Relaxed structures from a DFT study of interstitial Au in HfZrO4 (Cmmm)

They can include metastable forms and reference structures, such as a clean host or a free molecule. Learned potentials proposed many of the starting structures, and made any amorphous part.

A periodic cell (AuHf12O48Zr12, charge +3), relaxed in DD-RSH-CAM with forces of up to 0.21 eV/Å left:
73
Lattice="6.855 -6.8707 0 -6.855 -6.8707 0 0 0 -9.7154" pbc="T T T"
Hf -3.475 -10.22 -9.676
Hf -6.794 -6.9 -9.667
O -2.113 -6.815 -9.698
O 4.795 -6.829 -9.68
Hf -0.112 -6.736 -9.673
O -1.32 -3.469 -9.698
O -1.368 -10.276 -9.607
Hf -3.386 -3.58 -9.649
O 0.045 -8.163 -8.15
O 0.018 -12.398 -8.087
Zr 0.081 -10.282 -8.08
O -3.426 -8.962 -8.073
O 3.401 -8.99 -8.143
Zr -3.451 -6.88 -8.063
Zr 3.484 -6.895 -8.08
O 0.048 -5.516 -8.084
O 3.375 -4.779 -8.142
Zr 0.002 -3.391 -8.072
O 0.027 -1.303 -8.071
O -3.401 -4.767 -8.036
Hf 0.017 -13.661 -6.467
Hf 3.447 -10.24 -6.46
O -2.076 -6.885 -6.488
Hf 0.017 -6.896 -6.497
O 2.114 -6.889 -6.513
O 4.754 -6.86 -6.519
O -4.748 -6.845 -6.469
Hf 3.446 -3.474 -6.491
O -1.315 -3.379 -6.47
O 1.355 -3.42 -6.489
O -1.291 -10.275 -6.437
O 1.35 -10.246 -6.444
Zr -0.02 -10.24 -4.879
O -3.42 -8.962 -4.886
Zr -3.395 -6.873 -4.886
Zr 3.382 -6.853 -4.877
O 0.009 -5.498 -4.921
O -3.44 -4.749 -4.873
O 3.444 -4.738 -4.87
Zr 0.059 -3.385 -4.894
O 0.034 -1.303 -4.885
O 0.088 -12.356 -4.816
O 3.417 -8.972 -4.807
O 0.063 -8.145 -4.813
O -1.333 -10.306 -3.28
Hf -3.454 -10.235 -3.291
Hf -6.773 -6.916 -3.281
O 4.831 -6.858 -3.349
O -2.074 -6.795 -3.26
Hf -0.009 -6.684 -3.309
Hf -3.281 -3.529 -3.284
O -1.281 -3.45 -3.26
O -4.719 -6.863 -3.237
O 2.172 -6.662 -3.24
O 1.346 -3.418 -3.229
O 1.379 -10.076 -2.937
Zr 3.769 -6.619 -1.696
O -0.145 -12.478 -1.634
O 3.648 -8.956 -1.615
O -3.4 -8.945 -1.628
Au 1.73 -8.569 -1.622
O -0.187 -8.18 -1.627
Zr -3.406 -6.87 -1.635
O 0.001 -5.507 -1.613
O -3.394 -4.758 -1.629
O 3.616 -4.656 -1.608
Zr 0.012 -3.395 -1.606
O 0.007 -1.32 -1.614
Zr -0.312 -10.516 -1.548
O 2.081 -7.061 -0.307
O 1.291 -10.471 0
O -4.738 -6.847 -0.012
O 1.327 -3.403 -0.006

A periodic cell (AuHf12O48Zr12, charge +2, net moment 1 μB), relaxed in DD-RSH-CAM with forces of up to 0.11 eV/Å left:
73
Lattice="6.855 -6.8707 0 -6.855 -6.8707 0 0 0 -9.7154" pbc="T T T"
Hf -3.465 -10.225 -9.681
Hf -6.792 -6.9 -9.676
O -2.099 -6.798 -9.691
O 4.808 -6.826 -9.669
Hf -0.059 -6.746 -9.674
Hf -3.38 -3.541 -9.667
O -1.31 -3.475 -9.691
O -1.359 -10.297 -9.638
O 0.027 -12.406 -8.09
Zr 0.058 -10.293 -8.086
O 3.406 -8.972 -8.145
O -3.424 -8.95 -8.084
O 0.046 -8.172 -8.145
Zr -3.438 -6.86 -8.071
Zr 3.434 -6.86 -8.1
O 0.022 -5.522 -8.066
O 3.402 -4.747 -8.116
Zr 0.022 -3.406 -8.074
O 0.03 -1.314 -8.083
O -3.399 -4.75 -8.048
Hf -0.003 -13.689 -6.474
Hf -3.389 -10.317 -6.484
O -1.292 -10.28 -6.457
O 1.355 -10.256 -6.462
Hf 3.452 -10.228 -6.473
O -2.082 -6.89 -6.482
Hf 0.011 -6.908 -6.484
O 2.108 -6.879 -6.495
O 4.754 -6.855 -6.5
O -4.751 -6.844 -6.475
O -1.311 -3.375 -6.475
O 1.358 -3.421 -6.483
Zr 0.029 -10.275 -4.858
O -3.423 -8.95 -4.874
Zr -3.415 -6.859 -4.883
Zr 3.404 -6.843 -4.872
O 0.006 -5.515 -4.909
O -3.415 -4.742 -4.892
O 3.435 -4.73 -4.867
Zr 0.045 -3.405 -4.886
O 0.031 -1.315 -4.874
O 0.06 -12.388 -4.842
O 3.416 -8.963 -4.813
O 0.056 -8.164 -4.813
O -1.345 -10.31 -3.288
Hf -3.456 -10.236 -3.282
Hf -6.783 -6.91 -3.276
O -2.083 -6.79 -3.267
O 4.821 -6.838 -3.32
Hf -0.013 -6.724 -3.291
Hf -3.334 -3.519 -3.284
O -1.294 -3.466 -3.266
O -4.725 -6.851 -3.23
O 2.159 -6.684 -3.228
O 1.34 -3.418 -3.227
O 1.332 -10.295 -3.124
Zr 3.733 -6.634 -1.653
O -0.13 -12.476 -1.627
Zr -0.271 -10.501 -1.589
O 3.702 -8.962 -1.618
O -3.404 -8.938 -1.625
Au 1.731 -8.568 -1.621
O -0.24 -8.173 -1.624
Zr -3.384 -6.861 -1.627
O 0.004 -5.512 -1.617
O -3.396 -4.753 -1.625
O 3.593 -4.659 -1.615
Zr -0.009 -3.404 -1.615
O 0.011 -1.326 -1.617
O 2.13 -6.841 -0.118
O 1.303 -10.451 -0.013
O -4.733 -6.847 -0.015
O 1.332 -3.414 -0.012

A periodic cell (AuHf12O48Zr12, charge +1), relaxed in DD-RSH-CAM with forces of up to 0.12 eV/Å left:
73
Lattice="6.855 -6.8707 0 -6.855 -6.8707 0 0 0 -9.7154" pbc="T T T"
O 1.3 -10.511 -9.697
O -1.356 -10.314 -9.679
Hf -3.468 -10.24 -9.681
Hf -6.805 -6.916 -9.68
O -2.095 -6.803 -9.691
Hf -0.005 -6.767 -9.679
O 4.793 -6.845 -9.682
O 2.138 -6.643 -9.698
Hf -3.416 -3.512 -9.679
O -1.326 -3.468 -9.695
O -0.008 -12.435 -8.084
Zr 0.028 -10.322 -8.093
O 3.38 -8.961 -8.149
O -3.437 -8.94 -8.097
O 0.055 -8.19 -8.15
Zr -3.427 -6.847 -8.081
Zr 3.409 -6.831 -8.096
O -0.028 -5.541 -8.053
O -3.392 -4.739 -8.054
O 3.444 -4.717 -8.083
Zr 0.007 -3.434 -8.081
O 0.021 -1.342 -8.096
Hf -3.398 -10.287 -6.478
O -1.313 -10.276 -6.475
O 1.339 -10.285 -6.475
Hf 3.431 -10.214 -6.478
O -2.089 -6.916 -6.478
Hf 0.005 -6.937 -6.479
O 2.097 -6.867 -6.476
O 4.75 -6.878 -6.476
Hf 6.833 -6.864 -6.478
O -4.759 -6.849 -6.48
O -1.329 -3.364 -6.478
O 1.34 -3.431 -6.48
O -0.01 -12.434 -4.875
Zr 0.026 -10.319 -4.852
O -3.438 -8.943 -4.854
Zr -3.436 -6.854 -4.879
Zr 3.411 -6.833 -4.855
O -0.028 -5.534 -4.915
O -3.389 -4.747 -4.916
O 3.448 -4.719 -4.875
Zr 0.016 -3.426 -4.878
O 0.022 -1.338 -4.856
O 3.383 -8.966 -4.802
O 0.053 -8.185 -4.801
O 1.307 -10.536 -3.259
O -1.352 -10.318 -3.269
Hf -3.464 -10.25 -3.273
Hf -6.807 -6.904 -3.273
O -2.099 -6.785 -3.268
O 4.792 -6.838 -3.269
Hf -0.021 -6.744 -3.284
O 2.136 -6.621 -3.259
Hf -3.403 -3.536 -3.284
O -1.32 -3.487 -3.264
O -4.741 -6.843 -3.231
O 1.324 -3.438 -3.232
Au 1.692 -8.568 -1.687
O -0.133 -12.487 -1.615
Zr -0.203 -10.507 -1.609
O 3.659 -8.973 -1.633
O -3.426 -8.944 -1.622
O -0.266 -8.172 -1.629
Zr -3.378 -6.867 -1.619
Zr 3.639 -6.653 -1.614
O -0.009 -5.519 -1.617
O -3.404 -4.762 -1.616
O 3.567 -4.669 -1.615
Zr -0.036 -3.414 -1.62
O 0.01 -1.338 -1.622
O -4.74 -6.848 -0.01
O 1.322 -3.434 -0.008

A periodic cell (AuHf12O48Zr12, net moment 1 μB), relaxed in DD-RSH-CAM:
73
Lattice="6.855 -6.8707 0 -6.855 -6.8707 0 0 0 -9.7154" pbc="T T T"
O -1.329 -10.362 -9.679
Hf -3.426 -10.286 -9.708
O -2.121 -6.799 -9.687
O 4.777 -6.826 -9.678
O -1.286 -3.518 -9.684
Hf 0.021 -0.03 -9.708
O 0.044 -12.435 -8.102
Zr 0.06 -10.32 -8.105
O -3.419 -8.963 -8.117
O 3.423 -8.977 -8.125
O 0.023 -8.211 -8.126
Zr -3.44 -6.851 -8.098
Zr 3.384 -6.868 -8.103
O 0.01 -5.558 -8.076
O -3.416 -4.76 -8.076
O 3.401 -4.752 -8.102
Zr 0.033 -3.466 -8.098
O 0.012 -1.354 -8.116
Hf -3.388 -10.297 -6.499
O -1.306 -10.313 -6.519
O 1.35 -10.296 -6.471
Hf 3.454 -10.27 -6.49
O -4.773 -6.878 -6.48
O -2.108 -6.912 -6.496
Hf -0.009 -6.919 -6.493
O 2.096 -6.891 -6.472
O 4.752 -6.874 -6.519
Hf 6.833 -6.891 -6.499
O -1.3 -3.405 -6.496
O 1.365 -3.438 -6.479
O -0.063 -12.45 -4.907
Zr -0.009 -10.333 -4.877
O -3.42 -8.978 -4.859
O 3.479 -8.99 -4.858
O -0.032 -8.196 -4.856
Zr -3.451 -6.889 -4.888
Zr 3.453 -6.853 -4.875
O -0.05 -5.534 -4.922
O -3.362 -4.782 -4.919
O 3.513 -4.737 -4.908
Zr 0.04 -3.424 -4.887
O 0.01 -1.338 -4.859
O 2.118 -6.514 -3.356
O 1.321 -10.668 -3.348
O -1.332 -10.315 -3.256
Hf -6.828 -6.861 -3.266
O 4.777 -6.871 -3.256
O -2.128 -6.797 -3.274
Hf -0.082 -6.749 -3.284
Hf -3.329 -3.561 -3.279
O -1.282 -3.521 -3.275
Hf 3.419 -3.454 -3.265
O -4.754 -6.873 -3.244
O 1.344 -3.443 -3.244
Au 1.727 -8.586 -2.441
O -0.068 -12.453 -1.609
Zr -0.105 -10.398 -1.601
O -3.413 -8.981 -1.637
Zr -3.401 -6.899 -1.616
Zr 3.561 -6.786 -1.596
O 0 -5.531 -1.625
O -3.412 -4.786 -1.624
O 3.514 -4.735 -1.61
Zr -0.007 -3.416 -1.615
O 0.004 -1.335 -1.637
O 3.811 -9.018 -1.537
O -0.353 -8.175 -1.538
O 1.339 -10.354 -0.02
O -4.755 -6.881 -0.025
Hf -0.017 -6.851 -0.006
O 2.109 -6.834 -0.021
Hf -3.39 -3.465 -0.004
O 1.347 -3.436 -0.025

A periodic cell (AuHf12O48Zr12, charge -1), relaxed in DD-RSH-CAM with forces of up to 0.25 eV/Å left:
73
Lattice="6.855 -6.8707 0 -6.855 -6.8707 0 0 0 -9.7154" pbc="T T T"
Hf -3.413 -10.239 -9.693
O -2.118 -6.866 -9.706
O -1.293 -3.502 -9.682
Hf -0.016 -0.043 -9.693
O -1.298 -10.286 -9.61
O 4.776 -6.894 -9.624
O 0.051 -12.436 -8.096
Zr 0.119 -10.324 -8.107
O 3.388 -9.002 -8.115
O -3.414 -8.934 -8.106
O 0.064 -8.214 -8.12
Zr 3.394 -6.872 -8.065
Zr -3.439 -6.837 -8.1
O 0.001 -5.58 -8.104
O -3.441 -4.782 -8.102
O 3.387 -4.758 -8.105
Zr 0.048 -3.492 -8.105
O 0.016 -1.368 -8.095
O -1.274 -10.264 -6.564
Hf -3.372 -10.276 -6.507
O -4.788 -6.907 -6.486
O -2.127 -6.905 -6.486
Hf -0.021 -6.93 -6.5
O 4.739 -6.918 -6.484
Hf 6.795 -6.889 -6.488
O -1.29 -3.47 -6.517
O 1.358 -3.458 -6.47
Hf -3.395 -3.436 -6.479
O 1.357 -10.299 -6.431
O 2.071 -6.917 -6.42
O 3.711 -4.774 -5.088
O -0.033 -12.441 -4.888
Zr -0.068 -10.321 -4.874
O 3.596 -9.053 -4.909
O -0.171 -8.203 -4.887
Zr -3.504 -6.983 -4.888
O 0.001 -5.54 -4.916
O -3.415 -4.83 -4.892
Zr 0.022 -3.397 -4.89
O 0.007 -1.337 -4.864
O -3.472 -9.047 -4.837
Zr 3.384 -6.851 -4.776
O 1.279 -10.513 -3.254
O -1.37 -10.384 -3.273
O -2.166 -6.868 -3.264
Hf -0.196 -6.698 -3.297
Hf 3.344 -3.765 -3.274
Hf -3.357 -3.565 -3.276
O -1.3 -3.58 -3.274
Hf 0.006 -13.731 -3.248
O 4.816 -6.957 -3.243
O -4.779 -6.889 -3.238
O 2.555 -5.689 -3.243
O 1.297 -3.374 -3.242
Au 1.802 -8.269 -2.794
O -3.461 -9.027 -1.654
O -0.074 -12.458 -1.592
Zr -0.182 -10.374 -1.604
O 3.708 -9.08 -1.581
O -0.286 -8.246 -1.564
Zr -3.453 -6.974 -1.607
Zr 3.535 -6.723 -1.604
O -0.018 -5.552 -1.625
O -3.419 -4.83 -1.632
Zr -0.03 -3.408 -1.62
O -0.009 -1.345 -1.618
O 3.78 -4.703 -1.433
O 1.338 -10.306 -0.094
O -4.772 -6.906 -0.013
Hf 0.004 -6.9 -0.025
O 2.105 -6.854 -0.018
Hf -3.407 -3.462 -0.034
O 1.345 -3.465 -0.044

A periodic cell (AuHf12O48Zr12, charge -2, net moment 1 μB), relaxed in DD-RSH-CAM with forces of up to 0.14 eV/Å left:
73
Lattice="6.855 -6.8707 0 -6.855 -6.8707 0 0 0 -9.7154" pbc="T T T"
Hf 3.406 -3.488 -9.709
O -1.255 -3.429 -9.714
O 0.123 -12.48 -8.119
Zr 0.106 -10.396 -8.119
O 3.45 -8.983 -8.121
Au -1.983 -8.712 -8.134
O 0.282 -8.121 -8.119
Zr 3.374 -6.908 -8.121
Zr -3.691 -6.72 -8.118
O 0.097 -5.508 -8.119
O 3.499 -4.865 -8.121
O -3.406 -4.719 -8.12
Zr 0.376 -3.371 -8.119
O 2.294 -2.559 -8.118
O -0.041 -1.319 -8.121
O 1.407 -10.335 -6.473
O 4.763 -6.897 -6.506
Hf 6.814 -6.888 -6.48
Hf 0.032 -6.777 -6.488
O 2.136 -6.838 -6.452
Hf 3.411 -3.484 -6.536
Hf -3.323 -3.425 -6.487
O -1.253 -3.426 -6.53
O -1.271 -10.637 -6.365
O -4.772 -6.895 -6.431
O -2.063 -6.666 -6.442
O 1.344 -3.751 -6.283
O 0.001 -8.235 -4.952
Zr 0.023 -10.36 -4.9
O -3.377 -8.996 -4.926
O 3.484 -8.98 -4.886
Zr -3.352 -6.89 -4.887
Zr 3.475 -6.857 -4.867
O -3.397 -4.762 -4.871
Zr -0.036 -3.494 -4.869
O 0.015 -1.379 -4.907
O 0.068 -12.491 -4.836
O 0.001 -5.605 -4.787
O 3.46 -4.792 -4.83
Hf -3.413 -10.299 -3.265
O -1.3 -10.289 -3.262
O 1.37 -10.321 -3.264
Hf 3.413 -10.314 -3.263
O -2.061 -6.952 -3.262
Hf 0.037 -7.003 -3.263
O 2.131 -6.962 -3.263
Hf -6.775 -6.948 -3.264
O -4.703 -6.918 -3.263
O 4.809 -6.909 -3.262
O -1.352 -3.478 -3.261
O 1.345 -3.397 -3.264
O 0.073 -12.491 -1.691
Zr 3.475 -6.858 -1.658
O 0.007 -5.604 -1.74
O -3.401 -4.762 -1.656
O 3.458 -4.793 -1.7
Zr -0.035 -3.49 -1.657
Zr 0.025 -10.361 -1.625
O -3.379 -8.997 -1.603
O 3.483 -8.98 -1.639
O 0.001 -8.233 -1.572
Zr -3.353 -6.892 -1.636
O 0.017 -1.377 -1.618
O -1.271 -10.643 -0.164
O 1.342 -3.751 -0.24
O 1.405 -10.333 -0.05
O -4.771 -6.894 -0.091
O 2.137 -6.835 -0.073
O -2.059 -6.656 -0.089
O 4.764 -6.896 -0.021
Hf 6.815 -6.884 -0.045
Hf 0.034 -6.771 -0.038
Hf -3.323 -3.428 -0.038

A periodic cell (AuHf12O48Zr12, charge -3), relaxed in DD-RSH-CAM with forces of up to 0.19 eV/Å left:
73
Lattice="6.855 -6.8707 0 -6.855 -6.8707 0 0 0 -9.7154" pbc="T T T"
Hf -3.342 -10.289 -9.707
O 4.746 -6.927 -9.657
O -2.164 -6.837 -9.666
O -1.259 -3.473 -9.669
O -1.275 -10.279 -9.643
O 0.053 -12.398 -8.097
Zr 0.093 -10.271 -8.098
O -3.429 -8.958 -8.096
O 3.423 -9.017 -8.093
O 0.03 -8.168 -8.1
Zr -3.5 -6.862 -8.098
Zr 3.384 -6.9 -8.094
O 0.008 -5.509 -8.1
O -3.474 -4.795 -8.097
O 3.397 -4.787 -8.096
Zr 0.087 -3.43 -8.097
O 0.027 -1.332 -8.095
O -1.278 -10.278 -6.556
Hf -3.344 -10.289 -6.486
O -4.803 -6.916 -6.452
O 4.744 -6.923 -6.532
Hf 6.788 -6.857 -6.475
O -2.171 -6.817 -6.539
Hf -0.038 -6.845 -6.486
Hf -3.383 -3.477 -6.461
O -1.26 -3.474 -6.521
O 1.373 -10.248 -6.409
O 2.061 -6.935 -6.429
O 1.377 -3.431 -6.449
O 3.651 -4.806 -5.06
O -0.434 -8.133 -5.048
O -0.041 -12.402 -4.917
O 3.723 -9.081 -4.95
Zr -3.458 -6.999 -4.888
O -0.006 -5.507 -4.864
O -3.349 -4.849 -4.882
Zr 0.021 -3.367 -4.873
Zr -0.029 -10.217 -4.8
O -3.435 -9.059 -4.836
Zr 3.4 -6.91 -4.777
O -0.001 -1.3 -4.847
Au 1.656 -8.49 -3.266
Hf 0.024 -13.597 -3.239
O 1.425 -10.802 -3.222
O -1.378 -10.484 -3.24
O -4.758 -6.906 -3.241
O -2.183 -6.873 -3.236
O 4.854 -6.868 -3.239
Hf -0.213 -6.749 -3.249
O 2.453 -5.809 -3.233
Hf 3.355 -3.861 -3.237
Hf -3.322 -3.578 -3.23
O -1.26 -3.533 -3.239
O 1.331 -3.377 -3.239
Zr -0.019 -10.222 -1.682
Zr 3.412 -6.91 -1.697
O -0.048 -12.404 -1.557
O -3.433 -9.059 -1.643
Zr -3.468 -6.999 -1.595
O -0.011 -5.51 -1.62
O -3.343 -4.85 -1.587
Zr 0.019 -3.369 -1.605
O 0.002 -1.302 -1.63
O 3.731 -9.084 -1.525
O -0.374 -8.146 -1.445
O 3.658 -4.805 -1.416
O 1.377 -10.251 -0.067
O 2.067 -6.932 -0.053
O -4.805 -6.913 -0.027
Hf 6.788 -6.859 -0.001
Hf -0.033 -6.841 0
Hf -3.383 -3.474 -0.008
O 1.377 -3.433 -0.029

A periodic cell (AuHf12O48Zr12, charge -4, net moment 1 μB), relaxed in DD-RSH-CAM with forces of up to 0.17 eV/Å left:
73
Lattice="6.855 -6.8707 0 -6.855 -6.8707 0 0 0 -9.7154" pbc="T T T"
Hf -3.332 -10.293 -9.714
O 4.749 -6.924 -9.651
O -1.246 -3.495 -9.655
O -1.277 -10.281 -9.635
O -2.179 -6.794 -9.64
O 0.064 -12.405 -8.097
Zr 0.088 -10.275 -8.098
O -3.437 -8.958 -8.097
O 3.444 -9.019 -8.096
O 0.009 -8.172 -8.098
Zr -3.527 -6.861 -8.097
Zr 3.388 -6.902 -8.097
O 0.013 -5.514 -8.095
O -3.483 -4.794 -8.097
O 3.398 -4.782 -8.097
Zr 0.11 -3.439 -8.097
O 0.04 -1.338 -8.097
O -1.278 -10.28 -6.56
O -2.179 -6.794 -6.557
Hf -3.334 -10.294 -6.48
O 2.053 -6.937 -6.46
O 4.747 -6.926 -6.542
Hf 6.787 -6.863 -6.47
Hf -0.044 -6.848 -6.48
Hf -3.371 -3.48 -6.465
O -1.246 -3.493 -6.537
O 1.387 -10.238 -6.431
O -4.803 -6.917 -6.436
O 1.383 -3.425 -6.442
O 3.625 -4.818 -5.059
O 3.822 -9.089 -4.973
O -0.524 -8.113 -5.042
O -0.048 -12.398 -4.936
Zr -3.426 -6.999 -4.88
O -0.004 -5.5 -4.875
O -3.361 -4.84 -4.885
Zr 0.008 -3.364 -4.872
Zr 0.009 -10.175 -4.794
O -3.434 -9.061 -4.834
Zr 3.385 -6.958 -4.783
O 0.002 -1.297 -4.84
Hf 0.026 -13.549 -3.24
O 1.383 -10.856 -3.244
O -1.373 -10.464 -3.24
Au 1.65 -8.517 -3.238
O -4.748 -6.912 -3.24
O 4.847 -6.86 -3.239
O -2.168 -6.825 -3.238
Hf -0.169 -6.752 -3.242
O 2.419 -5.867 -3.238
Hf 3.359 -3.889 -3.239
Hf -3.337 -3.547 -3.236
O -1.26 -3.539 -3.239
O 1.333 -3.395 -3.239
Zr 0.016 -10.175 -1.686
Zr 3.388 -6.959 -1.693
O -3.434 -9.06 -1.643
Zr -3.431 -6.997 -1.599
O -0.002 -5.501 -1.605
O -3.363 -4.839 -1.593
Zr 0.008 -3.364 -1.606
O 0.004 -1.297 -1.638
O -0.046 -12.398 -1.544
O 3.828 -9.09 -1.503
O -0.516 -8.117 -1.434
O 3.626 -4.817 -1.42
O 1.389 -10.239 -0.046
O -4.803 -6.916 -0.042
O 2.054 -6.937 -0.02
Hf 6.788 -6.861 -0.009
Hf -0.045 -6.846 -0.002
Hf -3.37 -3.479 -0.01
O 1.383 -3.427 -0.036

A periodic cell (AuHf12O48Zr12, charge -5), relaxed in DD-RSH-CAM:
73
Lattice="6.855 -6.8707 0 -6.855 -6.8707 0 0 0 -9.7154" pbc="T T T"
Hf 3.356 -10.292 -9.697
Hf -6.74 -6.79 -9.7
O 2.173 -7.171 -9.586
O 4.814 -6.802 -9.643
O -1.38 -3.447 -9.646
O 1.297 -3.185 -9.551
O -1.363 -10.181 -9.537
O -2.052 -7.057 -9.509
O 0.065 -5.524 -8.176
O 3.362 -4.792 -8.163
O 0.037 -12.36 -8.106
Zr 0.054 -10.227 -8.109
O -3.482 -9.021 -8.081
O 0.081 -8.183 -8.103
Zr -3.464 -6.957 -8.114
Zr 3.405 -6.896 -8.072
O -3.441 -4.784 -8.108
O -0.004 -1.271 -8.066
O 3.485 -9.018 -8.033
Zr -0.016 -3.407 -8.042
Hf -0.027 -13.666 -6.466
O -1.316 -10.359 -6.487
O 1.384 -10.336 -6.479
O -2.101 -6.86 -6.514
Hf 0.02 -6.857 -6.517
O -4.784 -6.844 -6.479
O 4.771 -6.783 -6.487
Hf -3.353 -3.489 -6.457
Hf 3.433 -3.482 -6.516
O 2.124 -6.816 -6.449
O -1.318 -3.487 -6.412
O 1.335 -3.502 -6.424
O -3.495 -8.956 -4.99
O 0.072 -8.221 -4.971
O -0.143 -1.325 -5.033
Zr 0.076 -10.313 -4.857
O 3.451 -8.99 -4.909
Zr -3.448 -6.852 -4.891
O -0.112 -5.581 -4.94
O 0.075 -12.455 -4.793
Zr 3.522 -6.837 -4.796
O -3.421 -4.754 -4.804
O 3.435 -4.721 -4.824
Zr 0.079 -3.502 -4.685
O -1.352 -10.118 -3.436
O -2.086 -7.11 -3.443
O 2.165 -7.131 -3.388
O 1.174 -2.402 -3.295
Hf 0.222 -0.331 -3.263
O 1.282 -10.304 -3.213
Hf 3.348 -10.205 -3.217
Hf -3.456 -10.094 -3.236
O 4.861 -6.953 -3.238
Hf -0.006 -6.893 -3.242
O -4.636 -6.792 -3.213
O -1.406 -3.33 -3.223
Au 1.652 -5.105 -2.144
O 0.083 -12.464 -1.657
Zr -0.406 -10.463 -1.634
O -3.329 -8.882 -1.587
O 3.463 -8.946 -1.578
O -0.06 -8.302 -1.631
Zr 3.595 -6.821 -1.562
Zr -2.996 -6.736 -1.612
O -1.052 -5.865 -1.623
O -3.46 -4.704 -1.619
O 4.418 -4.532 -1.643
Zr -0.039 -3.336 -1.584
O -0.123 -1.287 -1.469
Hf 0.075 -6.859 -0.131
Hf 3.348 -3.506 -0.118
O 1.284 -10.348 -0.026
O -4.678 -6.822 -0.046

A periodic cell (AuHf12O48Zr12, charge -3, net moment 2 μB), relaxed in DD-RSH-CAM with forces of up to 0.11 eV/Å left:
73
Lattice="6.855 -6.8707 0 -6.855 -6.8707 0 0 0 -9.7154" pbc="T T T"
O -1.406 -10.316 -9.671
Hf -6.728 -6.858 -9.714
O 4.831 -6.859 -9.669
O 1.276 -10.617 -9.606
O 2.15 -6.553 -9.609
O -2.067 -6.675 -9.533
O -1.364 -3.626 -9.535
O 3.38 -8.961 -8.17
O 0.042 -8.213 -8.171
O -0.015 -12.462 -8.064
Zr 0.006 -10.326 -8.118
O -3.466 -8.952 -8.139
Zr -3.475 -6.818 -8.104
Zr 3.416 -6.847 -8.118
O 3.438 -4.712 -8.062
Zr 0.043 -3.485 -8.102
O 0.035 -1.352 -8.139
O 0.046 -5.566 -8.04
O -3.476 -4.736 -8.04
O -1.343 -10.281 -6.489
O 1.318 -10.252 -6.49
Hf -3.394 -10.24 -6.489
Hf 3.428 -10.241 -6.489
O -4.792 -6.881 -6.49
O -2.099 -6.929 -6.49
Hf -0.005 -6.933 -6.49
O 2.105 -6.921 -6.489
O 4.766 -6.894 -6.49
O -1.333 -3.374 -6.489
O 1.36 -3.422 -6.489
Hf -0.038 -0.062 -6.489
O -0.016 -12.463 -4.917
Zr 0.008 -10.326 -4.861
Zr -3.474 -6.818 -4.877
Zr 3.418 -6.848 -4.86
O 0.045 -5.566 -4.939
O -3.478 -4.737 -4.939
O 3.438 -4.713 -4.916
Zr 0.043 -3.486 -4.875
O -3.465 -8.952 -4.839
O 3.381 -8.961 -4.808
O 0.042 -8.213 -4.809
O 0.036 -1.352 -4.84
O 1.274 -10.625 -3.373
O -2.068 -6.673 -3.446
O 2.149 -6.56 -3.37
O -1.365 -3.624 -3.443
O -1.407 -10.316 -3.309
Hf -6.727 -6.857 -3.265
O 4.83 -6.859 -3.308
Hf 3.296 -3.448 -3.264
O -4.681 -6.889 -3.214
Hf 0.03 -6.822 -3.209
Hf -3.465 -3.483 -3.209
O 1.249 -3.415 -3.213
O -0.059 -12.446 -1.631
Zr -0.254 -10.385 -1.633
O 4.384 -9.24 -1.63
O -3.473 -9.001 -1.632
Au 1.705 -8.589 -1.632
O -0.97 -7.922 -1.634
Zr -3.003 -6.981 -1.632
Zr 3.674 -6.801 -1.63
O -0.074 -5.444 -1.632
O -3.354 -4.856 -1.631
O 3.486 -4.732 -1.632
Zr -0.428 -3.322 -1.631
O 0.042 -1.304 -1.632
O -4.68 -6.889 -0.05
Hf 0.031 -6.82 -0.056
Hf -3.464 -3.481 -0.053
O 1.249 -3.415 -0.05
Hf 3.295 -3.449 0

A periodic cell (AuHf12O48Zr12, charge -5, net moment 2 μB), relaxed in DD-RSH-CAM with forces of up to 0.12 eV/Å left:
73
Lattice="6.855 -6.8707 0 -6.855 -6.8707 0 0 0 -9.7154" pbc="T T T"
Hf -6.735 -6.876 -9.714
O 4.839 -6.873 -9.685
O -1.394 -3.41 -9.686
O -1.358 -10.116 -9.516
O 2.146 -7.28 -9.54
O -2.053 -7.036 -9.514
O 1.3 -3.005 -9.535
O 0.041 -12.37 -8.138
Zr 0.051 -10.223 -8.103
Zr -3.463 -6.932 -8.104
Zr 3.438 -6.883 -8.123
O 0.05 -5.505 -8.136
O -3.451 -4.782 -8.139
O 3.393 -4.778 -8.137
Zr 0.003 -3.4 -8.123
O -3.461 -8.987 -8.021
O 3.487 -9.032 -8.044
O 0.054 -8.166 -8.023
O -0.044 -1.251 -8.045
Hf -0.03 -13.648 -6.484
O -1.32 -10.353 -6.483
O 1.379 -10.316 -6.484
O -4.79 -6.837 -6.484
O -2.09 -6.8 -6.483
Hf 0.014 -6.808 -6.484
O 2.121 -6.824 -6.483
O 4.778 -6.831 -6.485
Hf -3.38 -3.506 -6.483
O -1.334 -3.452 -6.481
O 1.323 -3.459 -6.484
Hf 3.431 -3.475 -6.483
Zr 0.052 -10.222 -4.863
O -3.465 -8.988 -4.944
O 3.487 -9.032 -4.922
O 0.053 -8.167 -4.946
Zr -3.462 -6.932 -4.865
O -0.042 -1.25 -4.923
O 0.042 -12.371 -4.829
Zr 3.441 -6.883 -4.845
O 0.052 -5.504 -4.83
O -3.452 -4.784 -4.829
O 3.394 -4.778 -4.83
Zr 0.006 -3.399 -4.846
O -1.358 -10.118 -3.453
O -2.053 -7.038 -3.453
O 2.145 -7.276 -3.43
O 1.297 -3.003 -3.427
Hf 3.323 -10.277 -3.253
Hf -6.733 -6.877 -3.252
O 4.839 -6.872 -3.282
O -1.394 -3.41 -3.283
O 1.268 -10.313 -3.217
Hf 0.072 -6.851 -3.175
O -4.678 -6.839 -3.217
Hf 3.372 -3.429 -3.175
O 0.063 -12.423 -1.626
Zr -0.436 -10.389 -1.626
O 3.463 -8.996 -1.627
O -3.316 -8.868 -1.626
O -0.094 -8.286 -1.625
Zr 3.582 -6.907 -1.625
Zr -2.974 -6.765 -1.627
O -1.008 -5.821 -1.628
Au 1.721 -5.141 -1.623
O -3.472 -4.73 -1.626
O 4.452 -4.463 -1.625
Zr -0.138 -3.373 -1.628
O -0.018 -1.286 -1.625
Hf 0.071 -6.854 -0.076
Hf 3.371 -3.431 -0.076
O 1.269 -10.314 -0.034
Hf 3.323 -10.275 0
O -4.679 -6.84 -0.035
